Computed values

1. GaP (gallium monophosphide) [No. 166]: rSCAN theoretical largest spacing between adjacent energy levels near the Fermi level 1.016 eV, theoretical gap between the highest occupied and lowest unoccupied levels 1.016 eV; vs observed: GaP (F-43m): band gap = 2.26 eV (approximate)
2. ordered Al0.25Ga0.75P [No. 215], Cd-for-Al substitution, 1 in every 4 substituted: PBE theoretical largest spacing between adjacent energy levels near the Fermi level 1.565 eV, theoretical gap between the highest occupied and lowest unoccupied levels 0.000 eV
3. ZrVF6 [I4/mmm], neutral Zr-on-V antisite, 32-atom cell: HSE06 (remark: doubtful) theoretical largest spacing between adjacent energy levels near the Fermi level 1.980 eV
4. LaYO3 (lanthanum yttriate) [No. 156]: PBE theoretical largest spacing between adjacent energy levels near the Fermi level 4.092 eV, theoretical gap between the highest occupied and lowest unoccupied levels 4.092 eV
5. AuBr [P42/ncm], Pt substituting for Au, 1 in 16: PBE+D3(BJ) theoretical largest spacing between adjacent energy levels near the Fermi level 1.086 eV, theoretical gap between the highest occupied and lowest unoccupied levels 0.000 eV
6. ordered Ga0.25Al0.75N [No. 8], Si-for-Ga substitution (site 1 of 2), 1 in every 4 substituted: r²SCAN theoretical largest spacing between adjacent energy levels near the Fermi level 4.191 eV, theoretical gap between the highest occupied and lowest unoccupied levels 0.000 eV; vs observed: Ga0.25Al0.75N (alloy, wurtzite, P63mc): band gap = 5.25 eV (film, 300 K, deep-UV photoluminescence)
7. N4NbO4Ta3 [No. 8]: r²SCAN theoretical largest spacing between adjacent energy levels near the Fermi level 2.380 eV, theoretical gap between the highest occupied and lowest unoccupied levels 2.380 eV
8. CuO6Pb2Te [No. 87], N-for-O substitution (1-fold site), 1 in every 30 substituted: HSE06 (remark: doubtful) theoretical largest spacing between adjacent energy levels near the Fermi level 1.528 eV
9. LiH [R-3m], Zn substituting for Li, under -2.4% of biaxial strain in the (111) plane, 1 in 27: r²SCAN theoretical largest spacing between adjacent energy levels near the Fermi level 3.450 eV, theoretical gap between the highest occupied and lowest unoccupied levels 0.000 eV
10. wurtzite carborundum, neutral antisite C on the Si sublattice, 36-atom host supercell: PBEsol theoretical largest spacing between adjacent energy levels near the Fermi level 2.148 eV, theoretical gap between the highest occupied and lowest unoccupied levels 2.148 eV; vs observed: undoped SiC (2H, P63mc): band gap = 3.2 eV
11. MoS5SeW2, sheet: r2SCAN+D3(BJ) theoretical largest spacing between adjacent energy levels near the Fermi level 1.839 eV, theoretical gap between the highest occupied and lowest unoccupied levels 1.839 eV
12. Ge3Si7 [Imm2], neutral Si-on-Ge antisite (site 1 of 2), 30-atom cell: PBEsol theoretical largest spacing between adjacent energy levels near the Fermi level 0.514 eV, theoretical gap between the highest occupied and lowest unoccupied levels 0.514 eV; vs observed: Si0.70Ge0.30 (alloy, amorphous): optical gap = 1.5 eV (film, hydrogenated amorphous alloy)
13. CdS2Se2Zn3 [No. 156]: HSE06@PBE theoretical largest spacing between adjacent energy levels near the Fermi level 1.754 eV, theoretical gap between the highest occupied and lowest unoccupied levels 1.754 eV
14. InAlO3 [R32], Cd substituting for Al, 25% Cd: PBE theoretical largest spacing between adjacent energy levels near the Fermi level 1.857 eV, theoretical gap between the highest occupied and lowest unoccupied levels 0.000 eV
15. ordered ZnS0.5Se0.5 [No. 115], Br-for-S substitution, 1 in every 8 substituted: r²SCAN theoretical largest spacing between adjacent energy levels near the Fermi level 2.066 eV, theoretical gap between the highest occupied and lowest unoccupied levels 0.000 eV
16. wurtzite magnesium monosulfide [No. 186]: HSE06@PBE theoretical largest spacing between adjacent energy levels near the Fermi level 4.492 eV, theoretical gap between the highest occupied and lowest unoccupied levels 4.492 eV
17. pyrite-type PtP2 [Pa-3], neutral P vacancy, 24-atom cell: HSE06 (remark: doubtful: the moment doesn't fit the electron count, so bands are partly filled on this k-mesh) theoretical largest spacing between adjacent energy levels near the Fermi level 0.433 eV, theoretical gap between the highest occupied and lowest unoccupied levels 0.000 eV, net spin magnetisation per cell 0.750 μ_B, largest atomic spin magnetic moment 0.138 μ_B
18. BaO6SnZr2 [No. 25], Bi-for-Sn substitution, 1 in every 4 substituted: PBEsol theoretical largest spacing between adjacent energy levels near the Fermi level 2.223 eV, theoretical gap between the highest occupied and lowest unoccupied levels 0.139 eV
19. willemite-II trisilicon tetranitride [No. 220], C-for-N substitution, 1 in every 16 substituted: HSE06@PBE theoretical largest spacing between adjacent energy levels near the Fermi level 2.413 eV, theoretical gap between the highest occupied and lowest unoccupied levels 2.288 eV, net spin magnetisation per cell 1 μ_B, largest atomic spin magnetic moment 0.223 μ_B; vs observed: undoped Si3N4 (c (cubic), Fd-3m): band gap = 4.8 eV
20. SrPbTi2O6 [Pmm2], neutral Ti vacancy, 30-atom cell: HSE06 (remark: doubtful: the moment doesn't fit the electron count, so bands are partly filled on this k-mesh) theoretical largest spacing between adjacent energy levels near the Fermi level 1.857 eV, theoretical gap between the highest occupied and lowest unoccupied levels 0.000 eV, net spin magnetisation per cell 1 μ_B, largest atomic spin magnetic moment 0.520 μ_B; vs observed: Pb0.5Sr0.5TiO3 (alloy): optical gap = 3.55 eV (film)
21. ZnSnO3 (zinc tin trioxide) [No. 12], N-for-O substitution (next to 2 Sn and 1 Zn), 16.7% N-doped: HSE06@PBE (remark: doubtful) theoretical largest spacing between adjacent energy levels near the Fermi level 1.419 eV; vs observed: undoped ZnSnO3 (R-3): optical gap = 3.7 eV (at an unstated temperature, by optical absorption)
22. ringwoodite (dimagnesium silicate), Sn-for-Si substitution, 1 in every 8 substituted: PBEsol0 theoretical largest spacing between adjacent energy levels near the Fermi level 6.249 eV, theoretical gap between the highest occupied and lowest unoccupied levels 6.249 eV; vs observed: undoped Mg2SiO4 (forsterite, olivine, Pnma): band gap = 8.8 eV (approximate)
23. Hg2ZnTe3 [C2], neutral Zn-on-Te antisite (4-fold site), under -2% of biaxial strain in the (100) plane (on the ordered crystal's own axes), 24-atom cell: HSE06 theoretical largest spacing between adjacent energy levels near the Fermi level 0.684 eV, theoretical gap between the highest occupied and lowest unoccupied levels 0.684 eV
24. PdSeO4 [C2/c], Ag substituting for Pd, 16.7% Ag: HSE06@PBE theoretical largest spacing between adjacent energy levels near the Fermi level 1.696 eV, theoretical gap between the highest occupied and lowest unoccupied levels 1.415 eV, net spin magnetisation per cell 1 μ_B, largest atomic spin magnetic moment 0.398 μ_B